First-principles data

MACE-MPA-0 (machine-learned potential) gives Al2 Cu1 Ni1 (P4/mmm) (+2% (001) biaxial strain, out-of-plane dimension fixed) a lowest optical phonon at the zone centre (negative if imaginary) of 117.0 cm⁻¹.
Experimentally, Au1 Sc1 Si1 (P-6m2) has a = 4.212, c = 6.803 Å (diffraction). DFT (r2SCAN) predicts that Au1 Sc1 Si1 (P-6m2) has a lattice constant a of 4.223 Å, a lattice constant c of 6.880 Å, a density of 8.439 g/cm³, a mean distance to the nearest neighbour of 2.612 Å, a shortest distance from Si to its first shell of neighbours of 2.501 Å and a longest distance from Si to its first shell of neighbours of 3.176 Å.
DFT-PBEsol gives Co2 Mn1 P2 W1 (Pmn2<sub>1</sub>) a lattice constant a of 3.540 Å, a lattice constant b of 5.799 Å, a lattice constant c of 6.664 Å, a density of 10.16 g/cm³, a mean distance to the nearest neighbour of 2.262 Å and a shortest distance from Co to its first shell of neighbours of 2.179 Å.
DFT-PBE gives Hf2 Ni2 Sn1 (P4/mbm) ([100] axis strained uniaxially by +2.25%) a density of states within about 0.2 eV of the Fermi level of 0.440 states/eV per atom, an energy relative to the unstrained cell of 3.704 meV/atom and a uniaxial stress, positive in tension of 3.004 GPa.
DFT-PBEsol predicts that Al1 B1 N2 (P3m1) ((0001)-plane biaxial strain: -1%) has a mean electron mass of 0.49 m_e.
DFT-PBE predicts that Co1 P1 Zr1 (P-62m) has a lattice constant a of 6.276 Å, a lattice constant c of 3.709 Å, a density of 7.134 g/cm³ and a mean distance to the nearest neighbour of 2.470 Å.
PET-OMat-S (machine-learned potential) predicts that Ge3 Si7 Sn4 (Imm2) has a lowest optical phonon at the zone centre (negative if imaginary) of 37.80 cm⁻¹.
SevenNet-0 (machine-learned potential) predicts that Eu1 Pb1 Se1 Te1 (R3m) (+1.5% (0001) biaxial strain, out-of-plane dimension fixed) has an energy relative to the unstrained cell of 3.823 meV/atom and a mean in-plane stress, positive in tension of 1.228 GPa.
optB88-vdW gives rock-salt scandium nitride (Fm-3m) ([001] axis strained uniaxially by +0.5%) a density of states within about 0.2 eV of the Fermi level of 0.018 states/eV per atom, an energy relative to the unstrained cell of 0.299 meV/atom and a uniaxial stress, positive in tension of 1.668 GPa.
SevenNet-0 (machine-learned potential) predicts that Fe1 Mn1 Pt1 (P3m1) has a lowest optical phonon at the zone centre (negative if imaginary) of 74.02 cm⁻¹.
vdW-DF-cx gives ZrPtP2Cl2 (Pm) (remark: doubtful: it includes the strain energy of another functional's geometry) an energy of formation of -1.0 eV/atom.
DFT-PBEsol predicts that Lu4Bi3P (Pm-3m) (on the lattice of Lu4Sb3P) has a calculated band gap of 0.0 eV.
PET-MAD-S 1.6 (machine-learned potential) predicts that Nb1 O7 Y3 (Cmmm) (under 10 GPa) has a volume of 13 Å³/atom.
PET-OMat-S (machine-learned potential) predicts that La4 S1 Se3 (Pm-3m) has a lowest optical phonon at the zone centre (negative if imaginary) of 60.80 cm⁻¹.
DFT-PBE gives CdI2-type palladium ditelluride ((0001)-plane biaxial strain: -1%) a lowest optical phonon at the zone centre (negative if imaginary) of 69.95 cm⁻¹.
MACE-MPA-0 (machine-learned potential) gives Mg1 S4 Zn3 (P3m1) an energy of formation of -1.0 eV/atom.
r2SCAN+rVV10 gives Zr2SSe2Te (P3m1) (+2% uniaxial strain along [1-100]) a density of states within about 0.4 eV of the Fermi level of 0.327 states/eV per atom.
PET-OMAD-S (machine-learned potential) gives Ge5 Pb3 Sn2 (R3m) (remark: without LO-TO splitting) a top optical phonon of 209 cm-1.
DFT-PBE gives HfGeO4 (Pmmm) a transverse speed of sound in a polycrystal of 3.650 km/s and an elastic Debye temperature of 538.1 K.
DFT-PBEsol predicts that InPb (Pm-3m) has a volume of 28 Å³/atom.
DFT-PBEsol predicts that MnCo7 (P4/mmm) has a net moment of 1.3 μB/atom.
LAK predicts that Ni3Ag3Sn2 (Pm) has a density of states within about 0.2 eV of the Fermi level of 0.509 states/eV per atom.
DFT-PBEsol gives Al1 Ga1 In2 O1 S5 (Cm) (remark: doubtful) a hole mass (harmonic mean over directions) of 0.662 m_e.
DFT-PBE predicts that Al2 As2 P1 Sb1 (Cm) has a density of 3.931 g/cm³, a mean distance to the nearest neighbour of 2.439 Å, a lattice constant a of 6.796 Å, a lattice constant b of 12.23 Å, a lattice constant c of 4.089 Å and a β of the conventional cell of 117.6 °.
PBE+D3(BJ) gives S2 Se2 Ta1 W1 (P3m1) ((0001)-plane biaxial strain: -3%) a volume of 18 Å³/atom.
DFT (r2SCAN) gives Na1 Rb1 Se1 (F-43m) a lattice constant a of 7.548 Å, a density of 2.895 g/cm³ and a mean distance to the nearest neighbour of 3.268 Å.
DFT-PBEsol predicts that Ge3Si3N8 (Pm) (at 2 GPa) has a calculated band gap of 3.3 eV.
As measured, Al4 Ce1 (I4/mmm) has a density of 4.253 g/cm³ (tetragonal, X-ray density) and a = 4.374, c = 10.12 Å (D1_3 type, body-centred tetragonal, X-ray diffraction). DFT-PBEsol predicts that Al4 Ce1 (I4/mmm) has a density of 4.151 g/cm³, a mean distance to the nearest neighbour of 2.689 Å, a lattice constant a of 4.189 Å, a lattice constant c of 11.31 Å and a mean distance from the Ce site to its 16 nearest neighbours of 3.366 Å.
LAK gives bismuth (P6<sub>3</sub>/mmc) a density of states within about 0.2 eV of the Fermi level of 0.568 states/eV per atom and a mean Fermi velocity of 13.12 10⁵ m/s.
rSCAN predicts that HfGeSiO6 (P2) has a mean electron mass of 0.61 m_e.
DFT (LDA) predicts that tantalum(V) nitride (Cmcm) ((001)-plane biaxial strain: -3.6%) has a calculated band gap of 0.9 eV.
In experiments on unstrained SrTiO3 (perovskite, I4/mcm), the band gap is 3.26 eV (single crystal, 3 K, optical absorption). PBE0 predicts that tetragonal STO (I4/mcm) ((001)-plane biaxial strain: -2%) has a calculated smallest direct gap of 4.234 eV.